First-principles data

Q: What does Boltzmann equation in r²SCAN give for Zn5Ga12O2N14 (space group Imm2) (temperature: 300, grain: 100)?
A: The lattice thermal conductivity (κ_xx + κ_yy + κ_zz)/3 at 300 K (r2SCAN, BTE) is 35.34 W/(m·K), the 300 K lattice thermal conductivity (LTC) in the lowest-κ direction from r2SCAN Boltzmann transport calculations is 8.22 W/(m·K), the ratio of κ_L in the most conductive direction to that in the least conductive at 300 K (Boltzmann transport, r²SCAN) is 6.06, the mean relative spectral width of the phonon modes at 300 K from Boltzmann transport theory at the r²SCAN level is 0.41 %, the off-diagonal share of the lattice thermal conductivity at 300 K from r2SCAN Boltzmann transport is 0.78 % and the κ_l,avg at T = 300 K and grain size d = 100 nm from r²SCAN Boltzmann transport calculations is 12.50 W/(m·K).

Q: What does r²SCAN give for Ca4MgIr (space group F-43m)?
A: The formation energy is -0.24 eV/atom.

Task: estimate the r²SCAN result for the (120) Hf5Te4 surface (space group I4/m, No. 87).
Answer: γ_surf 0.69 J m⁻²

Q: What does r²SCAN give for AgIn(SeO4)2 (space group C2/m, No. 12)?
A: The calculated density is 4.82 g/cm³, the E_hull (compound itself excluded from the hull) is 1 meV per atom and the cohesive energy E_c is 3.64 eV/atom.

Q: What does r²SCAN give for CuBe3GaO5 (space group R3m, No. 160) (remark: without LO-TO splitting)?
A: The highest Γ-point phonon frequency is 1014 cm⁻¹.

Task: estimate the r²SCAN+rVV10 result for La8Mg2P3S6 (space group P-3m1).
Answer: width of the hyperbolic energy window 0.00 eV, C* (CIE L*C*h) 14, lightness L* 50, a* value -6, CIELAB b* -13 and lowest principal plasma energy 0.50 eV

Task: estimate the HSE06 result for Ca2Zr7O16 (space group P1).
Answer: calculated minimum direct band gap 5.43 eV and calculated band gap including spin-orbit coupling 5.37 eV

Task: estimate the r²SCAN result for La2ScCu3Sb4 (space group I-42d).
Answer: calculated density 7.25 g/cm³, E_hull (compound itself excluded from the hull) 55 meV per atom and cohesive energy E_c 4.19 eV/atom

Q: What does r²SCAN+rVV10 give for K2LiAlH6 (space group Fm-3m)?
A: The shear modulus μ is 28 GPa and the Young's modulus (Y) is 66 GPa.

Q: What does r²SCAN give for DyMgNi4 (space group F-43m, No. 216)?
A: The shear modulus μ is 64 GPa and the Young's modulus (Y) is 166 GPa.

Task: estimate the HSE06 result for Cu2CdP8 (space group P-1, No. 2).
Answer: calculated minimum direct band gap 1.34 eV

Task: estimate the HSE06 result for rock-salt CaTe.
Answer: HSE06 Fermi surface complexity factor for electrons 4, HSE06 electron effective mass along the lightest direction 0.36 mₑ, largest principal electron effective mass (HSE06) 0.36 mₑ, minimum vertical separation between the two lowest conduction bands near the CBM (HSE06) 1.84 eV, assured Fermi surface complexity factor for electrons from HSE06 4 and assured HSE06 electron DOS effective mass 0.91 mₑ

Task: estimate the strained cells' stresses (r²SCAN) result for Cu2AuVSe4 (space group P31, No. 144) (temperature: 600, bands: hse06, carriers: holes, doping: 19).
Answer: longitudinal modulus M passed to AMSET 63 GPa

Task: estimate the r²SCAN result for the (21-30) BeTe surface (space group P63mc, No. 186).
Answer: γ_surf 0.49 J m⁻²

Task: estimate the r²SCAN result for ZnSi4C3N2 (space group I-4m2, No. 119) (temperature: 300, grain: 20).
Answer: largest eigenvalue of κ_lat (r2SCAN, phonon BTE, T = 300 K) 121.22 W/(m·K), directionally averaged lattice thermal conductivity κ_l at 300 K for a monoisotopic composition (Peierls–Boltzmann equation, r2SCAN) 106.81 W/(m·K), four-phonon (4ph) share of scattering among the phonons responsible for heat transport at 300 K from the Peierls–Boltzmann equation in r2SCAN 3.3 %, phonon mean-free-path at a normalised accumulated thermal conductivity of 0.5 at 300 K (Peierls–Boltzmann equation, r²SCAN) 206.9 nm, aa component of the lattice thermal conductivity tensor at 300 K (BTE with r2SCAN force constants) 121.22 W/(m·K) and κ_lat,b (300 K, BTE, r2SCAN) 121.22 W/(m·K)

Task: estimate the HSE06 result for InSnSiAs (space group R3m, No. 160).
Answer: calculated VBM–CBM gap 0.80 eV

Task: estimate the r²SCAN result for Mo3Si2 (space group P4/mbm, No. 127).
Answer: volume 14.2 Å^3/atom

Task: estimate the GGA-PBEsol result for MgAlZr6N8 (space group P3m1, No. 156).
Answer: shear modulus μ 132 GPa and Young's modulus (Y) 331 GPa

Task: estimate the r²SCAN result for half-Heusler ScNiBi (space group F-43m, No. 216).
Answer: net spin moment 0.00 μB/atom

Task: estimate the r²SCAN result for La2Mg14Ga3 (space group R-3m, No. 166).
Answer: compression modulus 46 GPa

Task: estimate the ensemble Monte Carlo (on r²SCAN's valleys corrected by HSE06) result for BeInAlS4 (space group I-4) (bands: hse06, direction: fastest, kelvin: 300, field: 100, length: 50).
Answer: electron peak velocity v_peak 1.55 10⁷ cm/s, electric field to reach 90% of the maximum electron drift velocity 99 kV/cm, (v_peak − v_d(2E_peak))/v_peak for electrons 18 %, drift velocity of electrons in an electric field of 100 kV/cm 1.40 10⁷ cm/s, mean electron energy ⟨E⟩ (F = 100 kV/cm) 0.104 eV and electron ⟨v⟩ over the first 50 nm travelled at F = 100 kV/cm 1.33 10⁷ cm/s

Q: What does r²SCAN give for Rh2H (space group R-3m, No. 166)?
A: The calculated density is 11.41 g/cm³, the E_hull (compound itself excluded from the hull) is 77 meV per atom, the cohesive energy E_c is 4.33 eV/atom and the D(E_F) is 1.05 per eV per atom.

Task: estimate the HSE06 result for Ca2CdAs2 (space group Pnma, No. 62).
Answer: calculated VBM–CBM gap 1.44 eV
When Ca2CdAs2 (Cmc21) is measured, the band gap is 1.0 eV (UV/vis absorption).

Q: What does HSE06 give for GdMgRuB6 (space group Pbam, No. 55)?
A: The calculated VBM–CBM gap is 0.53 eV.

Q: What does r²SCAN give for CuIrO2 (space group R-3m, No. 166) (temperature: 300)?
A: The phonon thermal conductivity along the c axis at 300 K from r2SCAN Boltzmann transport calculations is 57.74 W/(m·K) and the r2SCAN isotope effect P = (κ_pure − κ_nat)/κ_nat on the lattice thermal conductivity at 300 K is 6.1 %.

Q: What does Meep, on r²SCAN+U give for Zr4TiO5 (space group P31m, No. 157) (gap: own, wavelength: 365, period: 100, width: 30, height: 150)?
A: The 365 nm extinction ratio as a wire-grid polarizer is 24.8 dB and the WGP transmission T (λ = 365 nm) is 66 %.

Task: estimate the r²SCAN result for the (11-2) surface of Ta2W3Si10 (space group C2/m).
Answer: γ_surf 2.44 J m⁻²

Q: What does r²SCAN+rVV10 give for Cs2MgHgCdTe4 (space group I222, No. 23)?
A: The formation energy is -0.91 eV/atom.

Q: What does r²SCAN+U give for BiMnHfO5 (space group Pbam, No. 55)?
A: The maximum local moment m_max is 3.35 μ_B, the magnetisation μ_0M is 0.00 T and the magnetic energy difference ΔE = E_other − E_FM (lowest-energy other order) is -24 meV per magnetic atom.

Task: estimate the r²SCAN result for the (02-21) Pb2LuTaO6 surface (space group R3, No. 146) (remark: perhaps lowered by a distortion).
Answer: γ_surf 0.97 J m⁻²

Task: estimate the r²SCAN+rVV10 result for K3Tc4O12 (space group Im-3m).
Answer: compression modulus 219 GPa

Q: What does HSE06 give for KBaBiUO7 (space group Imma, No. 74)?
A: The volume is 16.1 Å^3/atom.